First-principles data

crystal & symmetry & case & functional & remark & highest zone-center phonon [cm⁻¹] & experiment \\
\hline
AuNa$_{2}$Cl & No. 225 & - & PET-OMat-S (machine-learned potential) & without LO-TO splitting & 136 & - \\
Pd$_{5}$Ta & No. 65 & - & r2SCAN & without LO-TO splitting & 215 & - \\
Mo$_{3}$NbSe$_{8}$ & No. 187 & - & rVV10 & without LO-TO splitting & 323 & - \\
BiSbTe$_{3}$ & No. 31 & - & rVV10 & without LO-TO splitting & 150 & BiSbTe3 (alloy, R-3m): highest zone-centre phonon 155.5 cm⁻¹ (Raman) \\
Bi$_{4}$ZrHf$_{3}$Y$_{4}$ & No. 12 & - & PET-OMat-S (machine-learned potential) & without LO-TO splitting & 178 & - \\
NaNCO & Cmcm & - & PBEsol & without LO-TO splitting & 2160 & - \\
Y$_{3}$C & No. 71 & - & r2SCAN & without LO-TO splitting & 386 & - \\
ditantalum silicide (Ta$_{2}$Si) & No. 164 & -3% biaxial strain in the (10-10) plane, other dimensions held & HISS & without LO-TO splitting & 494 & - \\
Ca2AuGa3 & Cm & -0.8% uniaxial strain along [001] & r2SCAN & without LO-TO splitting & 217 & - \\
La$_{2}$SrS$_{2}$F$_{4}$ & No. 139 & - & PBEsol & without LO-TO splitting & 377 & - \\
KNS$_{3}$ & No. 160 & - & r2SCAN & without LO-TO splitting & 813 & - \\
Zn$_{2}$Cd$_{2}$S$_{3}$Se & No. 160 & - & LDA & without LO-TO splitting & 339 & - \\
CaMgCd$_{2}$Se$_{4}$ & No. 10 & - & r2SCAN & without LO-TO splitting & 237 & - \\
Al$_{3}$GaP$_{3}$N & No. 38 & - & MACE-MPA-0 (machine-learned potential) & without LO-TO splitting & 545 & - \\
Ag2CdHfS2Te2 & Fmm2 & - & PET-OMat-S (machine-learned potential) & without LO-TO splitting & 332 & - \\
OsKCsO$_{4}$ & No. 82 & on the lattice of CsRbOsO4 & HSE06 & without LO-TO splitting & 920 & - \\